hexagonal TiMoN<sub>2</sub> [P-6m2] was studied in PET-OMAD-S (machine-learned potential), where its elastic stiffness constant C<sub>44</sub> equals 76.74 GPa, its Poisson's ratio from the Hill-averaged bulk and shear moduli equals 0.355, its polycrystalline longitudinal sound velocity equals 7.513 km/s, its transverse acoustic velocity v<sub>T</sub> in polycrystalline form equals 3.565 km/s and its Debye temperature (elastic) equals 534.7 K.

Within DFT-PBEsol, orthorhombic GaAl<sub>3</sub>As<sub>4</sub> [Amm2] ((100) plane strained biaxially by +2.4%) is found to have an atomic volume of 23.7 A^3/atom.

monoclinic Ge<sub>2</sub>BiSc<sub>3</sub>Te<sub>8</sub> [Pm] was studied in DFT-r2SCAN, where its average Sc-site bond length (6 nearest neighbors) equals 3.031 Å.

In5AlAs6 [P-4m2] (at 6 GPa) was studied in DFT (LDA), where its calculated minimum vertical band gap equals 0.193 eV.

tetragonal K<sub>2</sub>NiO<sub>2</sub> [I4/mmm] was studied in MACE-MPA-0 (machine-learned potential), where its modulus of rigidity (Hill average) equals 20.80 GPa, its VRH Young's modulus equals 52.58 GPa, its elastic stiffness constant C<sub>11</sub> equals 49.35 GPa, its elastic stiffness constant C<sub>12</sub> equals 26.00 GPa, its elastic stiffness constant C<sub>13</sub> equals 21.12 GPa and its elastic stiffness constant C<sub>33</sub> equals 115.5 GPa.

Within PBE+D4, InCu7O4 [C2/m] (remark: doubtful: it includes the strain energy of another functional's geometry) is found to have a ΔE<sub>f</sub> of -0.33 eV atom⁻¹.

Within HSE06@PBE, alpha-CsPbCl<sub>3</sub> is found to have a calculated VBM–CBM gap of 2.77 eV.

Within DFT-PBE, orthorhombic Sr<sub>3</sub>AlAs<sub>3</sub> [Cmce] (under uniaxial strain of -4.5% in the [100] direction) is found to have a directional harmonic mean hole mass ⟨1/m<sub>h</sub>*⟩⁻¹ of 0.445 m_0, an E<sub>strain</sub> of 13.71 meV/atom and a σ<sub>uniaxial</sub> (tensile > 0) of -3.454 GPa.

monoclinic NaLiSc<sub>2</sub>Hf<sub>4</sub>O<sub>12</sub> [Pm] was studied in MS2, where its calculated VBM–CBM gap equals 4.47 eV.

Within DFT-r2SCAN, orthorhombic TaNb<sub>2</sub>P<sub>3</sub> [Amm2] is found to have an atomic volume of 15.9 A^3/atom.

2H-WTe<sub>2</sub> was studied in PBE0, where its calculated minimum vertical band gap equals 2.197 eV.

rhombohedral ThB<sub>2</sub>C [R-3m] was studied in DFT-PBEsol, where its ΔE<sub>f</sub> equals -0.56 eV atom⁻¹.

Measurements on Co2Ge (orthorhombic Co2Si-type, Pnma) find a = 5.02, b = 3.82, c = 7.26 Å (XRD, on the paper's own axes). Measurements on unstrained Co2Ge (hexagonal, P63/mmc) find a density of 8.91 g/cm³ (theoretical). Within DFT-PBEsol, orthorhombic Co<sub>2</sub>Ge [Pnma] ((010) plane strained biaxially by -1%) is found to have a cell length a of 4.911 Å, a lattice constant b of 3.816 Å, a cell parameter along the c axis of 7.077 Å, a volumetric mass density of 9.543 g/cm3, an average nearest-neighbor distance ⟨d<sub>NN</sub>⟩ of 2.349 Å and a distance from cobalt to the closest atom in its first coordination shell of 2.330 Å.

hexagonal Tm<sub>8</sub>CoIn<sub>3</sub> [P6<sub>3</sub>mc] was studied in DFT-PBE, where its atomic volume equals 26.1 A^3/atom.

Within PBEsol0, orthorhombic GeSc<sub>2</sub>Se<sub>2</sub>Te<sub>2</sub> [Imm2] (remark: doubtful: the step to a band edge, which was taken from another method's bands, may not hold here) is found to have a calculated minimum vertical band gap of 1.680 eV.

Within DFT-PBE, trigonal Cd<sub>4</sub>SeTe<sub>3</sub> [P3m1] is found to have a ΔE<sub>f</sub> of -0.48 eV atom⁻¹.

Within DFT-PBE, rhombohedral AgNiAsBr [R3m] (at 6 GPa) is found to have an atomic volume of 18.6 A^3/atom.

Within PBE+U, monoclinic Sr<sub>2</sub>MnVO<sub>6</sub> [C2/m] is found to have a largest single-site spin moment (m<sub>max</sub>) of 3.770 μ_B.

Within DFT-PBEsol, Si2CGe [R3m] (+0.8% biaxial strain in the (0001) plane) is found to have a mean density of states in a window of roughly ±0.2 eV centred on E<sub>F</sub> of 0.208 states/eV per atom.

Within DFT-r2SCAN, hexagonal ZrMoN<sub>2</sub> [P-6m2] ((10-10) plane strained biaxially by +2%) (remark: doubtful) is found to have a ⟨v<sub>F</sub>⟩ of 2.534 10⁵ m/s and an E<sub>strain</sub> of 12.89 meV/atom.

Within PET-OMat-S (machine-learned potential), rhombohedral PtNi [R-3m] is found to have an atomic volume of 13.5 A^3/atom.

rhombohedral In<sub>2</sub>CS [R3m] ((0001) plane strained biaxially by +1%) was studied in r²SCAN+D3(BJ), where its calculated VBM–CBM gap equals 0.00 eV.

hexagonal AlB<sub>2</sub>N<sub>3</sub> [P-6m2] was studied in DFT (LDA) (remark: doubtful: it includes the strain energy of another functional's geometry), where its ΔE<sub>f</sub> equals -0.82 eV atom⁻¹.

Within DFT-PBEsol, half-Heusler PdMnSb is found to have a calculated VBM–CBM gap of 0.00 eV.

monoclinic LaYLu<sub>2</sub>O<sub>6</sub> [Pm] (under uniaxial strain of +1% in the [100] direction) was studied in DFT-r2SCAN (remark: doubtful: the result may have an error that comes from the set-up or the analysis), where its longest center-to-vertex distance in the Lu coordination polyhedron equals 2.558 Å.

Experimentally, unstrained NbRu2Al (Fm-3m) has a volume of 14.43 Å³/atom (diffraction). Within DFT-PBE, tetragonal NbRu<sub>2</sub>Al [P4/mmm] (under uniaxial strain of -1.2% in the [100] direction) is found to have an atomic volume of 14.7 A^3/atom.

FeB-type ZrSi was studied in DFT-r2SCAN, where its mean density of states in a window of roughly ±0.4 eV centred on E<sub>F</sub> equals 0.281 states/eV per atom.

Within HSE06@PBE, monoclinic Tl<sub>3</sub>AsSe<sub>2</sub>S [Cm] ((001) plane strained biaxially by +0.75%) is found to have a calculated VBM–CBM gap of 0.77 eV.

Within MACE-MPA-0 (machine-learned potential), orthorhombic Ag<sub>5</sub>PdSn<sub>2</sub> [Pmm2] is found to have a bulk modulus B of 72 GPa.

rhombohedral GaAl<sub>4</sub>As<sub>5</sub> [R3m] was studied in DFT-PBEsol, where its calculated minimum vertical band gap equals 1.219 eV.

Within HSE03, a 2D sheet of GaP is found to have a calculated VBM–CBM gap of 1.98 eV.

cubic CuNi<sub>4</sub>GaSe<sub>8</sub> [F-43m] (+1.5% biaxial (110) strain at constant perpendicular cell length) was studied in DFT-PBEsol, where its average nearest-neighbor distance ⟨d<sub>NN</sub>⟩ equals 2.413 Å, its distance from copper to the closest atom in its first coordination shell equals 2.416 Å and its longest center-to-vertex distance in the Cu coordination polyhedron equals 2.423 Å.